Calculated properties

SCAN0 run on C16H4F6P2Te2 (space group P-1) finished: calculated band gap = 2.49 eV
DFT (r2SCAN) run on In3Ga2As5 (space group C2) finished: cell volume per atom = 26.0 Å^3/atom
r2SCAN+rVV10 run on Al3InSTe5 (space group Cm) finished: cell volume per atom = 30.1 Å^3/atom
PET-OMat-S (machine-learned potential) run on Co2FePd (space group P4/nmm) finished: bulk modulus K = 171 GPa
DFT (PBEsol) run on AuMg3Rh4 (space group I41/amd), at 5 GPa finished: cell volume per atom = 14.3 Å^3/atom
DFT (PBEsol) run on L10 CoPt (space group P4/mmm), -0.75% biaxial strain in the (001) plane finished: net magnetic moment μ = 1.09 μB/atom [observed: unstrained CoPt (P4/mmm): net moment 1.2 μB/atom]
DFT (r2SCAN) run on BSb (space group P42/mnm) finished: calculated minimum vertical band gap = 0.911 eV
MACE-MPA-0 (machine-learned potential) run on AgAuO2 (space group Cmcm) finished: softest optical mode frequency at q = 0 (negative if unstable) = -27.38 cm-1